DFT-LDA run on MgAl2H8 [P-3m1], two-dimensional structure, layer count 1 finished: cleaving energy = 0.44 J/m²
DFT-LDA run on ordered NiGe0.25Si0.75 [R3], Ge-site Sb, 1-in-4 replacement finished: electronic DOS in a window of about ±0.4 eV centered on the Fermi energy = 0.419 states/eV per atom
PBE+D3 run on 2H-AlP, (10-10) facet, 13.4 Å thick film finished: conduction band minimum below the vacuum level = 3.91 eV
PBE0 run on ordered InAs0.5Sb0.5 [P3m1] finished: calculated band-gap energy = 0.68 eV [expt.: InAs0.5Sb0.5 (alloy, zinc blende, F-43m): band gap 0.11 eV (film, 5 K, magneto-infrared transmission)]
PBE+D3(BJ) run on MoVS2Se2 [P3m1], neutral S-on-Se antisite (next to 3 Mo), 24-atom cell finished: electronic DOS in a window of about ±0.4 eV centered on the Fermi energy = 0.276 states/eV per atom, near-EF spin polarization = -23.20 %, net spin magnetisation per cell = 3.295 μB, maximum local spin moment = 0.744 μB
GGA-PBEsol run on Mg2Ge3O8 [C2/m] finished: hole eff. mass (directional harmonic avg.) = 2.697 m_e
GGA-PBE run on PdSe2 [Pa-3], (100) surface, 9.3 Å film (remark: doubtful: it includes the strain energy of another functional's geometry) finished: specific surface energy = 0.03 J/m²
r2SCAN meta-GGA run on Ac [Fm-3m], (110) facet, 7.8 Å thick film finished: specific surface energy = 0.71 J/m²
PW91 run on PbGe2Si9C12 [P3m1] (remark: doubtful: it includes the strain energy of another functional's geometry) finished: E_f = 0.03 eV per atom
SevenNet-l3i5 (machine-learned potential) run on AuCuSn2 [P-3m1], (11-20) surface, 8.5 Å film finished: specific surface energy = 0.57 J/m²
r²SCAN+rVV10 run on CoWP [Pnma], (001) facet, 13.4 Å thick film (remark: doubtful: it includes the strain energy of another functional's geometry) finished: specific surface energy = 2.93 J/m²
GGA-PBEsol run on FeScO3 [R32], neutral O vacancy (next to 2 Fe and 2 Sc), cell size N_atoms = 40 finished: net spin magnetisation per cell = 0.000 μB, maximum local spin moment = 3.449 μB
GGA-PBE run on Ti2Nb3CN4 [Immm], (010) surface, 8.6 Å film finished: vacuum work function = 3.12 eV
r2SCAN meta-GGA run on ordered Sn0.5Si0.5O2 [Pc], O-site N (site 3 of 4), 12.5% N substitution finished: net spin magnetisation per cell = 1 μB
PET-MAD-S 1.6 (machine-learned potential) run on HfZrTiWSi8 [P2] finished: E_f = -0.41 eV per atom
HSE06@PBE run on GaAl4AsSb4 [P1], (010) facet, 4.3 Å thick film finished: calculated lowest direct band-gap energy E_dir = 2.084 eV
GGA-PBEsol run on Cs2SiAsP [Ima2] finished: E_f = -0.50 eV per atom
DFT-LDA run on BP, neutral P vacancy in a sheet, cell size N_atoms = 32 finished: vacuum work function = 4.62 eV
PET-OMat-S (machine-learned potential) run on MnFe2Ni9 [P4/mmm] finished: isotropic shear modulus μ (Hill approximation) = 93.89 GPa, E_Hill = 237.4 GPa, stiffness matrix element C11 = 241.8 GPa, stiffness matrix element C12 = 129.6 GPa, stiffness matrix element C13 = 131.4 GPa, stiffness matrix element C33 = 241.8 GPa
GGA-PBEsol run on Ca2SnPCl3 [P4/mmm], neutral Cu interstitial, 28-atom cell, chemical potentials of the pure elements (remark: doubtful: it includes the strain energy of another functional's geometry) finished: formation energy = 2.80 eV
vdW-DF-cx run on CaSO4 [Pmn21], neutral S vacancy, cell size N_atoms = 24 finished: net spin magnetisation per cell = 6 μB, maximum local spin moment = 1.729 μB
PW91 run on WC-type NbN, (11-20) facet, 4.4 Å thick film finished: vacuum work function = 3.85 eV [expt.: NbN (phase not stated): work function 3.92 eV]
DFT-LDA run on GeTe, (11-20) slab, approx. thickness 8 Å, Pb instead of the outermost Ge finished: conduction band minimum below the vacuum level = 4.04 eV
GGA-PBE run on ferruccite (NaBF4) [Cmcm], (001) facet, 13.7 Å thick film finished: VBM depth below vacuum = 9.23 eV
GGA-PBE run on MoRu [P-6m2], (11-20) facet, 5.5 Å thick film (remark: doubtful: it includes the strain energy of another functional's geometry) finished: specific surface energy = 2.70 J/m²
r²SCAN+D4 run on bixbyite Gd2O3, O-site N, 1-in-24 replacement finished: calculated largest spacing between adjacent energy levels near the Fermi level = 2.657 eV, calculated HOMO-LUMO gap = 0.950 eV [expt.: undoped Gd2O3 (bixbyite, Ia-3): band gap 5.3 eV]
GGA-PBE run on YSc5N6 [C2/m], (100) facet, 20.6 Å thick film finished: vacuum work function = 3.79 eV
r2SCAN meta-GGA run on ThCr2Si2-type BaRh2As2 [I4/mmm] finished: electronic DOS in a window of about ±0.2 eV centered on the Fermi energy = 0.597 states/eV per atom
GGA-PBEsol run on Si2GeN4 [P21/m] finished: ρ_calc = 3.959 g cm⁻³, nearest-neighbor distance averaged over all atoms = 1.749 Å, lattice parameter a = 7.742 Å, lattice parameter b = 2.965 Å, c lattice constant = 7.773 Å, angle β between the conventional lattice vectors a and c = 119.6 degrees
GGA-PBE run on wurtzite AlN [P63mc], neutral N vacancy, under -1.5% of biaxial strain in the (0001) plane, 36-atom cell finished: maximum local spin moment = 0.087 μB
AM05 run on Pb3Sn2S5 [C2/m], neutral Pb antisite on the S site (site 1 of 3), 30-atom cell, chemical potentials of the pure elements (remark: doubtful: it includes the strain energy of another functional's geometry) finished: formation energy = 2.48 eV
GGA-PBE run on Si2C3 [I-4m2], C-site B (site 4 of 4), 8.33% B substitution finished: calculated largest spacing between adjacent energy levels near the Fermi level = 0.679 eV, calculated HOMO-LUMO gap = 0.000 eV